At the WC level, ordered Ba0.5Sr0.5ZrO3 [P4/mmm] shows a computed band gap of 3.06 eV.
At the SevenNet-0 (machine-learned potential) level, gallium arsenide (+1.6% [110] uniaxial strain) shows an energy relative to the unstrained cell of 1.340 meV/atom and a uniaxial stress, positive in tension of 1.129 GPa.
According to PET-OMat-S (machine-learned potential), CuCa2GaSe4 [I-42m] has an elastic constant C11 of 46.63 GPa, an elastic constant C12 of 36.43 GPa, an elastic constant C13 of 36.23 GPa, an elastic constant C33 of 61.65 GPa and an elastic constant C44 of -3.81 GPa.
At the DFT (PBE) level, ScAgC2 [P4/nmm] shows a volume of 13.0 Å³ per atom.
According to DFT (PBE), PbCaSn2O6 [P4/mmm] (at 12 GPa) has a computed smallest direct gap of 3.062 eV.
At the PBE+D3(BJ) level, W2MoS3Se3 [Cm] shows a lattice constant a of 16.71 Å, a lattice constant b of 3.217 Å, a lattice constant c of 6.500 Å, a density of 7.891 g/cm³, a mean distance to the nearest neighbour of 2.447 Å and a β of the conventional cell of 106.4 °.
According to r2SCAN meta-GGA, cubic boron nitride (at 4.5 GPa) has a static dielectric constant of 6.9. Experiment gives BN (F-43m) at ambient pressure a static permittivity of 7.1 (300 K, infrared reflectivity).
At the r2SCAN meta-GGA level, ordered In0.25Ga0.75N [P3m1] shows a volume of 12.4 Å³ per atom.
According to DFT (PBEsol), AuSbTe2 [R3m] (-4.5% (11-20) biaxial strain) has a density of states within about 0.2 eV of the Fermi level of 0.561 states/eV per atom.
At the MACE-MPA-0 (machine-learned potential) level, CdSnO3 [Cm] shows a formation energy of -1.55 eV per atom.
According to PBE+D3(BJ), rock-salt SrSe [Fm-3m] (-1.2% uniaxial strain along [001]) (remark: doubtful) has an electron effective mass of 0.38 electron masses.
At the DFT (PBEsol) level, hexagonal lanthanum oxysulfide (-2.4% [0001] uniaxial strain) shows an electron effective mass of 0.93 electron masses.
At the r2SCAN meta-GGA level, Co2Fe2Ru2O9 [P-3c1] shows a largest spin moment on one atom of 3.940 μB.
At the DFT (PBEsol) level, TaNbO5 [Pmc2_1] (+2.4% biaxial strain in (010), no Poisson relaxation) shows a computed band gap of 2.59 eV.
At the DFT (PBEsol) level, rhodium aluminide [Pm-3m] (at the lattice parameters of CoAl) shows a bulk modulus of 407 GPa.
At the DFT (PBEsol) level, Sr2Zn3As2O2 [I4/mmm] shows a lattice constant a of 4.061 Å, a lattice constant c of 18.66 Å, a density of 5.972 g/cm³ and a mean distance to the nearest neighbour of 2.381 Å. As measured, it has a = 4.095 Å.
According to GFN1-xTB (tight binding), wurtzite gallium phosphide [P6_3mc] (+1.5% (0001) biaxial strain) has a volume of 23.1 Å³ per atom. Measurements on unstrained GaP (F-43m) find a volume of 20.24 Å³/atom (diffraction).
At the WC level, InVO3 [R3c] shows a magnetic moment of 0.39 μB per atom.
At the DFT (PBE) level, a 2D slab of tantalum diselenide (biaxially strained in plane by +1%) shows a lowest optical phonon at the zone centre (negative if imaginary) of 121.3 cm⁻¹.
According to r2SCAN meta-GGA, Mg5ZnO6 [Cmmm] (at 5 GPa) has a computed band gap of 3.75 eV.
According to DFT (PBEsol), tetragonal barium peroxide [I4/mmm] (-1% [100] uniaxial strain) has a lattice constant c of 6.761 Å, a density of 5.872 g/cm³, a mean distance to the nearest neighbour of 1.866 Å, a shortest distance from O to its first shell of neighbours of 1.478 Å, a longest distance from O to its first shell of neighbours of 1.478 Å and a mean transverse strain of 0.305 %. In the lab, unstrained BaO2 (C11, tetragonal, I4/mmm) shows a = 3.816, c = 6.851 Å. In the lab, unstrained BaO2 (tetragonal, I4/mmm) shows a density of 5.43 g/cm³.
At the PBE+D3(BJ) level, rhombohedral molybdenum disulfide (+2% [0001] uniaxial strain) shows a lattice constant a of 3.149 Å, a lattice constant c of 18.32 Å, a density of 5.069 g/cm³, a mean distance to the nearest neighbour of 2.400 Å, a shortest distance from S to its first shell of neighbours of 2.400 Å and a longest distance from S to its first shell of neighbours of 2.400 Å. When unstrained MoS2 (3R, R3m) is measured, the density is 5.0098 g/cm³ (single crystal). When unstrained MoS2 (molybdenite-3R, R3m) is measured, a = 3.16, c = 18.45 Å.
At the PET-OMAD-S (machine-learned potential) level, ordered SnSe0.25Te0.75 [R-3m] shows a volume of 29.7 Å³ per atom.
According to PET-OMat-S (machine-learned potential), Pd5CoGeSi2 [Amm2] has a bulk modulus of 159 GPa.